DFT results

LDA predicts that the (10-10) surface of MoRu3 [P-6m2] has a surface energy per unit area of 3.17 J m⁻².
r²SCAN gives Ga₁₆Rh₇Sc₆ [Fm3̄m, no. 225] a formation energy per atom of -0.73 eV per atom.
r²SCAN+rVV10 gives Pb₃₁GeSe₃₂ [Pm3̄m, no. 221] (no spin) an atomic volume of 28.7 A^3/atom.
r²SCAN+rVV10 gives CuNaS₂ [Pnnm, no. 58] an atomic volume of 19.2 A^3/atom.
r²SCAN+rVV10 predicts that VCd₃Hg₈Te₁₂ [P1, no. 1] has a total magnetic moment per atom of 0.00 μB per atom.
r²SCAN gives Pr₃La [I4/mmm, no. 139] an incompressibility of 28 GPa.
r²SCAN predicts that Ti₈ON₃ [Cmmm, no. 65] has a formation energy per atom of -1.58 eV per atom.
r²SCAN+rVV10 predicts that Tl₂Pt [I4/mcm, no. 140] has an incompressibility of 84 GPa.
HSE gives CaSb2Te4 [R-3m] a theoretical Eg of 1.25 eV.
r²SCAN gives Cu₄MgSb (100) [F4̄3m, no. 216] (another cut) a surface energy per unit area of 1.08 J m⁻².
r²SCAN+U gives TiCoAs₂O₆ [C2/c, no. 15] a shear modulus of 35 GPa and a Young's modulus (Y) of 88 GPa.
r²SCAN+rVV10 predicts that YSc2O4 [Cmmm] has a formation energy per atom of -3.39 eV per atom.
r²SCAN predicts that the (321) surface of Fe7Pt [Im-3m] has a surface energy per unit area of 2.53 J m⁻².
r²SCAN+U predicts that VZn₂O₄ [Imma, no. 74] has a shear modulus of 63 GPa and a Young's modulus (Y) of 168 GPa.
an optimally tuned hybrid with spin-orbit coupling predicts that Zn₂CaN₂ [P3̄m1, no. 164] has a theoretical Eg of 1.78 eV. As measured, it has a band gap of 1.9 eV (crystalline Zn2CaN2, powder, 300 K, optical absorption).
r²SCAN predicts that Al₃Ir [P6₃/mmc, no. 194] has a formation energy of the most stable exchange antisite pair of 1.75 eV.
r²SCAN gives Cd₃IrLa₃ (101̄0) [R3̄, no. 148] a surface energy per unit area of 0.80 J m⁻².
r²SCAN+rVV10 predicts that rhombohedral AlPd (314̄2) has a surface energy per unit area of 1.86 J m⁻².
r²SCAN+rVV10 predicts that CuP₂ (111) [P2₁/c, no. 14] has a surface energy per unit area of 0.96 J m⁻².
DD-r²SCANH with spin-orbit coupling predicts that ZrHf₂N₄ [C2/m, no. 12] has an Eg^dir − Eg (DD-r2SCANH) of 0.03 eV.
r²SCAN predicts that an interstitial carbon atom (Cᵢ) in rock-salt InP [Fm3̄m, no. 225] has a ΔV on adding one C atom of 19.5 Å3 and a change in total magnetization of the cell upon insertion of one C atom of 0.00 μB.
r²SCAN, against HSE06's band edges gives zinc replacing lead (ZnPb) in ZrPbO₃ [Pbam, no. 55] a donor energy level below the bottom of the conduction band of 3.53 eV, an acceptor level position above Ev of 3.23 eV and a depth of the defect's deepest level from the nearer band edge of 0.62 eV.
the study of adsorption in HSE06+D4 (starting from r²SCAN's structures) predicts that Sn₂CdMgP₄ (100) [I4̄, no. 82] has a ΔE_ads of O (HSE06-D4) of -0.24 eV, a ΔE_ads of S (HSE06-D4) of -1.19 eV and an E_ads(O) − E_ads(S) (HSE06+D4) of 0.953 eV.
r²SCAN gives 1H-AlCaSi [P6̄m2, no. 187] (no spin) a formation energy per atom of -0.45 eV per atom.